DFT results

Q: What does Boltzmann equation in r2SCAN give for Ga3Rh5O12 in R3 (temperature: 300)?
A: The r2SCAN direction-averaged lattice thermal conductivity κL at 300 K is 23.2 W/(m·K), the minimum principal component of κph(300 K) from the BTE at the r²SCAN level is 22.87 W/(m·K), the ratio of largest to smallest principal lattice thermal conductivity at 300 K from the phonon Boltzmann equation at the r²SCAN level is 1.04, the mean relative phonon linewidth at 300 K (BTE, r2SCAN) is 0.94 % and the off-diagonal fraction κOD/κL at 300 K (BTE, r2SCAN) is 1.66 %.

Task: estimate the Boltzmann equation in r2SCAN result for FrNb3O8 in P21/m (temperature: 300).
Answer: r2SCAN direction-averaged lattice thermal conductivity κL at 300 K 1.23 W/(m·K), minimum principal component of κph(300 K) from the BTE at the r²SCAN level 0.59 W/(m·K), ratio of largest to smallest principal lattice thermal conductivity at 300 K from the phonon Boltzmann equation at the r²SCAN level 2.98, mean relative phonon linewidth at 300 K (BTE, r2SCAN) 3.14 % and off-diagonal fraction κOD/κL at 300 K (BTE, r2SCAN) 20.86 %

Q: What does Boltzmann equation in r2SCAN give for Ga2Rh4O9 in P-3c1 (temperature: 300)?
A: The r2SCAN direction-averaged lattice thermal conductivity κL at 300 K is 25.0 W/(m·K), the minimum principal component of κph(300 K) from the BTE at the r²SCAN level is 21.96 W/(m·K), the ratio of largest to smallest principal lattice thermal conductivity at 300 K from the phonon Boltzmann equation at the r²SCAN level is 1.21, the mean relative phonon linewidth at 300 K (BTE, r2SCAN) is 0.85 % and the off-diagonal fraction κOD/κL at 300 K (BTE, r2SCAN) is 1.80 %.

Task: estimate the Boltzmann equation in r2SCAN result for chalcopyrite cadmium tin arsenide (temperature: 300) (remark: without scattering by electrons).
Answer: r2SCAN direction-averaged lattice thermal conductivity κL at 300 K 8.7 W/(m·K), minimum principal component of κph(300 K) from the BTE at the r²SCAN level 8.72 W/(m·K) and ratio of largest to smallest principal lattice thermal conductivity at 300 K from the phonon Boltzmann equation at the r²SCAN level 1.00
In the lab, it shows a thermal conductivity of 4 W/(m K) (298 K).

Task: estimate the Boltzmann equation in r2SCAN result for Zr4O5N2 in Cc (temperature: 300).
Answer: r2SCAN direction-averaged lattice thermal conductivity κL at 300 K 4.11 W/(m·K), minimum principal component of κph(300 K) from the BTE at the r²SCAN level 3.75 W/(m·K), ratio of largest to smallest principal lattice thermal conductivity at 300 K from the phonon Boltzmann equation at the r²SCAN level 1.26, mean fractional phonon linewidth ⟨Γ/ω⟩ at T = 300 K from r²SCAN 2.8 % and off-diagonal fraction κOD/κL at 300 K (BTE, r2SCAN) 24.15 %

Task: estimate the Boltzmann equation in r2SCAN result for pyrochlore Y2Pt2O7 (temperature: 300).
Answer: r2SCAN direction-averaged lattice thermal conductivity κL at 300 K 21.0 W/(m·K), minimum principal component of κph(300 K) from the BTE at the r²SCAN level 20.99 W/(m·K), ratio of largest to smallest principal lattice thermal conductivity at 300 K from the phonon Boltzmann equation at the r²SCAN level 1.00, mean relative phonon linewidth at 300 K (BTE, r2SCAN) 1.30 % and off-diagonal fraction κOD/κL at 300 K (BTE, r2SCAN) 3.00 %

Q: What does Boltzmann equation in r2SCAN give for ScGaO3 in R3m (temperature: 300)?
A: The r2SCAN direction-averaged lattice thermal conductivity κL at 300 K is 13.9 W/(m·K), the minimum principal component of κph(300 K) from the BTE at the r²SCAN level is 11.43 W/(m·K), the ratio of largest to smallest principal lattice thermal conductivity at 300 K from the phonon Boltzmann equation at the r²SCAN level is 1.32, the mean relative phonon linewidth at 300 K (BTE, r2SCAN) is 2.40 % and the off-diagonal fraction κOD/κL at 300 K (BTE, r2SCAN) is 2.00 %.

Q: What does Boltzmann equation in r2SCAN give for ruthenium carbide in F-43m (temperature: 300)?
A: The r2SCAN direction-averaged lattice thermal conductivity κL at 300 K is 134.0 W/(m·K), the minimum principal component of κph(300 K) from the BTE at the r²SCAN level is 133.99 W/(m·K), the ratio of largest to smallest principal lattice thermal conductivity at 300 K from the phonon Boltzmann equation at the r²SCAN level is 1.00, the mean relative phonon linewidth at 300 K (BTE, r2SCAN) is 0.26 % and the off-diagonal fraction κOD/κL at 300 K (BTE, r2SCAN) is 0.09 %.

Task: estimate the Boltzmann equation in r2SCAN result for cubic aluminum nitride in F-43m (temperature: 300).
Answer: r2SCAN direction-averaged lattice thermal conductivity κL at 300 K 312.6 W/(m·K), minimum principal component of κph(300 K) from the BTE at the r²SCAN level 312.63 W/(m·K), ratio of largest to smallest principal lattice thermal conductivity at 300 K from the phonon Boltzmann equation at the r²SCAN level 1.00, mean relative phonon linewidth at 300 K (BTE, r2SCAN) 0.18 % and off-diagonal fraction κOD/κL at 300 K (BTE, r2SCAN) 0.56 %
Measurements on AlN (phase not stated) find a thermal conductivity of 180 W/(m K) (ceramic, sintered with 8% Y2O3, yttrium aluminate second phase).

Q: What does Boltzmann equation in r2SCAN give for cesium metagermanate in C2/m (temperature: 300)?
A: The r2SCAN direction-averaged lattice thermal conductivity κL at 300 K is 0.70 W/(m·K), the minimum principal component of κph(300 K) from the BTE at the r²SCAN level is 0.62 W/(m·K), the ratio of largest to smallest principal lattice thermal conductivity at 300 K from the phonon Boltzmann equation at the r²SCAN level is 1.30, the mean relative phonon linewidth at 300 K (BTE, r2SCAN) is 7.77 % and the off-diagonal fraction κOD/κL at 300 K (BTE, r2SCAN) is 26.45 %.

Task: estimate the Boltzmann equation in r2SCAN result for Lu3YO6 in Ia-3 (temperature: 300).
Answer: r2SCAN direction-averaged lattice thermal conductivity κL at 300 K 12.7 W/(m·K), minimum principal component of κph(300 K) from the BTE at the r²SCAN level 12.72 W/(m·K), ratio of largest to smallest principal lattice thermal conductivity at 300 K from the phonon Boltzmann equation at the r²SCAN level 1.00, mean relative phonon linewidth at 300 K (BTE, r2SCAN) 1.30 % and off-diagonal fraction κOD/κL at 300 K (BTE, r2SCAN) 6.00 %

Task: estimate the Boltzmann equation in r2SCAN result for BeAl2S4 in I-4 (temperature: 300).
Answer: r2SCAN direction-averaged lattice thermal conductivity κL at 300 K 24.1 W/(m·K), minimum principal component of κph(300 K) from the BTE at the r²SCAN level 22.59 W/(m·K), ratio of largest to smallest principal lattice thermal conductivity at 300 K from the phonon Boltzmann equation at the r²SCAN level 1.20, mean relative phonon linewidth at 300 K (BTE, r2SCAN) 0.53 % and off-diagonal fraction κOD/κL at 300 K (BTE, r2SCAN) 0.28 %

Task: estimate the Boltzmann equation in r2SCAN result for Be2B2O5 in Pna21 (temperature: 300).
Answer: r2SCAN direction-averaged lattice thermal conductivity κL at 300 K 81.0 W/(m·K), minimum principal component of κph(300 K) from the BTE at the r²SCAN level 62.41 W/(m·K), ratio of largest to smallest principal lattice thermal conductivity at 300 K from the phonon Boltzmann equation at the r²SCAN level 1.59, mean relative phonon linewidth at 300 K (BTE, r2SCAN) 0.26 % and off-diagonal fraction κOD/κL at 300 K (BTE, r2SCAN) 0.88 %

Task: estimate the Boltzmann equation in r2SCAN result for cuprous chromite in R-3m (temperature: 300) (remark: without scattering by spins).
Answer: r2SCAN direction-averaged lattice thermal conductivity κL at 300 K 66.8 W/(m·K), minimum principal component of κph(300 K) from the BTE at the r²SCAN level 60.08 W/(m·K) and ratio of largest to smallest principal lattice thermal conductivity at 300 K from the phonon Boltzmann equation at the r²SCAN level 1.34
In experiments on it, the thermal conductivity is 5.5 W/(m K) (polycrystal, 300 K).

Q: What does Boltzmann equation in r2SCAN give for zinc-blende gallium nitride in F-43m (temperature: 300)?
A: The r2SCAN direction-averaged lattice thermal conductivity κL at 300 K is 224.1 W/(m·K), the minimum principal component of κph(300 K) from the BTE at the r²SCAN level is 224.11 W/(m·K), the ratio of largest to smallest principal lattice thermal conductivity at 300 K from the phonon Boltzmann equation at the r²SCAN level is 1.00, the mean relative phonon linewidth at 300 K (BTE, r2SCAN) is 0.16 % and the off-diagonal fraction κOD/κL at 300 K (BTE, r2SCAN) is 0.55 %.
As measured, GaN (P63mc) has a thermal conductivity of 2 W/(cm K), or 200 W/(m K) (approximate).

Q: What does Boltzmann equation in r2SCAN give for Fe2Ga3N5 in Imm2 (temperature: 300) (remark: without scattering by spins)?
A: The r2SCAN direction-averaged lattice thermal conductivity κL at 300 K is 101.3 W/(m·K), the minimum principal component of κph(300 K) from the BTE at the r²SCAN level is 77.98 W/(m·K) and the ratio of largest to smallest principal lattice thermal conductivity at 300 K from the phonon Boltzmann equation at the r²SCAN level is 1.56.